Crystal	Symmetry	Case	Functional	Remark	Result	observed
Bi2Mo3O12	P21/c	interstitial Mo	r²SCAN with HSE06 band edges	-	donor ionization energy (0/+1) 0.66 eV	-
orthorhombic BiBa2SbSe5	Cmc2_1	Sb-121 Mossbauer data	r²SCAN+rVV10	-	η of the EFG at Sb 0.08	-
monoclinic Bi11Sb	Cm	Sb-121 Mossbauer data	r²SCAN+rVV10	-	η of the EFG at Sb 0.04	-
rhombohedral ReLi2O3	R-3c	-	r²SCAN + spin-orbit coupling	-	magnetocrystalline anisotropy K -23.9 MJ/m³; E_MAE -7.8 meV per magnetic atom	-
tetragonal CuBaSeF	P4/nmm	r²SCAN-relaxed geometry	G0W0@HSE06	-	computed E_g 3.29 eV	band gap 3.0 eV (optical measurement)
La2Au2Bi	P4/mbm	197Au Mössbauer spectrum	r²SCAN+rVV10	-	Au quadrupole splitting -1.40 mm/s; EFG V_zz (Au) -11.6 ×10²¹ V/m²; η of the EFG at Au 0.93	-
orthorhombic ZrCuRbSe3	Cmcm	structure from r2SCAN with the rVV10 vdW correction	G0W0@HSE06	-	computed E_g 1.33 eV	band gap 0.95 eV (diffuse reflectance)
tetragonal Ga2CuIr4Cr	P4/mmm	-	r2SCAN	-	EFG V_zz (Ir) 5.20 ×10²¹ V/m²; η of the EFG at Ir 0.77	-
Pd2Si(10-10) (P-62m)/BeF2(10-11) (P3_121) junction	-	-	r²SCAN+rVV10	-	shortest distance across the interface 1.81 Å; dipole potential step across the interface -0.98 eV	-
hexagonal PdLaAs	P6_3/mmc	conduction-band electrons	HSE06 + spin-orbit coupling	-	Seebeck coefficient S at T = 600 K and doping concentration 1e+18 cm⁻³ -2 uV/K; Seebeck coefficient S at T = 600 K and doping concentration 1e+19 cm⁻³ -3 uV/K	-
trigonal AgCuB2F8	P-3m1	-	r²SCAN + spin-orbit coupling	The undoped crystal's own electrons and holes change the coefficient by 10 μV/K or more up to 10¹⁹ per cm³ at 600 K and up to 10²⁰ at 900 K, and the second set's often at heavier doping and lower temperature too. Those values, of which some even have their sign reversed, hang on the gap, and on giving electrons and holes the same relaxation time. r2SCAN usually makes a gap too narrow. HSE06 gives these bands a gap of 3.28 eV; The holes are so heavy that they may hop rather than move in bands, which the calculation assumes	undoped conductivity σ along lattice vector a divided by scattering time τ at 600 K 0.00064 ×10¹⁸ per Ω m s; σ_cc/τ at zero doping and T = 600 K 0.00062 ×10¹⁸ per Ω m s	-
tetragonal TiPb9O11	P4	-	r²SCAN + spin-orbit coupling	-	intrinsic Seebeck coefficient at 900 K with DOS scattering -1050 uV/K	-
orthorhombic AlRh6Cr5	Immm	-	r2SCAN	-	energy above the hull (EAH) 35 meV per atom	-
PbI2/HfNI bilayer	-	-	HSE06 with a spin-orbit shift	-	computed energy gap of HfNI 1.367 eV; computed energy gap of PbI2 2.450 eV	-
GaN–a-AlO0.33N0.78 interface	-	-	r2SCAN	a learned potential made the glass	density of the insulating layer 3.034 g/cc; insulator's high-frequency relative permittivity ε_∞ 3.930	-
Y2Au3Zn6	P-62m	197Au Mössbauer spectrum	r2SCAN	-	Au quadrupole splitting 1.76 mm/s; EFG V_zz (Au) 16.2 ×10²¹ V/m²; η of the EFG at Au 0.38	-